DFT results

| compound | space group | system | lab value | method | remark | result |
|---|---|---|---|---|---|---|
| TlRbSe | R3m | - | - | DFT-PBEsol | - | harmonic mean of the directional hole effective masses 0.847 mₑ; G_Hill 7.07 GPa; isotropic Young's modulus in the Voigt–Reuss–Hill (VRH) scheme 18.51 GPa; single-crystal elastic constant C11 22.59 GPa; single-crystal elastic constant C12 10.32 GPa |
| MgCdSTe | R3m | +2% biaxial strain in the (0001) plane | - | DFT-HSE06 | - | calculated lowest direct band-gap energy E_dir 1.702 eV |
| InCo2Ti | Fm-3m | - | - | DFT-r2SCAN | doubtful | unit-cell parameter a 6.051 Å; density 8.413 g/cm³; nearest-neighbor distance averaged over all atoms 2.620 Å |
| Ta2Nb3HfC6 | P3m1 | - | - | DFT (LDA) | - | cell volume per atom 11.1 A^3/atom |
| AgLiNaSb | F-43m | - | - | DFT-PBEsol | - | unit-cell parameter a 6.784 Å; density 5.521 g/cm³; nearest-neighbor distance averaged over all atoms 2.938 Å |
| Cu2YMgSi2 | P-3m1 | on the lattice of MgYPt2Si2 | - | DFT-PBEsol | - | resistivity ρ at 300 K 24.2 μΩ-cm |
| Nb3SnS8 | P-3m1 | - | - | rVV10 | - | single-crystal elastic constant C33 46.08 GPa; single-crystal elastic constant C44 12.79 GPa; highest Γ-point phonon frequency of the simulation cell 323.5 1/cm; ν_VRH 0.223 |
| SrCaO2 | P4/mmm | - | - | DFT (LDA) | - | cell volume per atom 14.9 A^3/atom |
| Sr4YSc7O16 | Pm | - | - | r²SCAN+D3(BJ)-ATM | - | average ε∞ 4.146; directionally averaged long-wavelength refractive index 2.036 |
| CuAu I | - | +2% uniaxial strain along [100] | unstrained CuAu (P4/mmm): volume = 14.39 Å³/atom (diffraction) | r²SCAN+SOC | - | cell volume per atom 14.4 A^3/atom |
| AgY2Ge | Amm2 | - | - | MS-PBEl | - | calculated E_gap 0.00 eV |
| Ti5Ni3 | P4/mmm | - | - | EAM (force field) | - | cell volume per atom 15.1 A^3/atom |
| TlLa2O4F | C2/m | - | - | DFT-r2SCAN | - | G_Hill 48.74 GPa; isotropic Young's modulus in the Voigt–Reuss–Hill (VRH) scheme 128.8 GPa; ν_VRH 0.322; speed of sound (longitudinal, polycrystalline) 4.838 km s⁻¹; isotropic aggregate VS 2.480 km s⁻¹ |
| InSc2Y3N6 | P3m1 | - | - | DFT-PBEsol | without LO-TO splitting | highest Γ-point phonon frequency 591 1/cm |
| Al2SrS2Se2 | Cccm | - | - | DFT-PBEsol | without LO-TO splitting | highest Γ-point phonon frequency 474 1/cm |
| W3Ge4 | I4/mmm | - | - | DFT-PBEsol | - | frequency of the lowest Γ-point optical mode (negative values denote imaginary frequencies) 108.6 1/cm |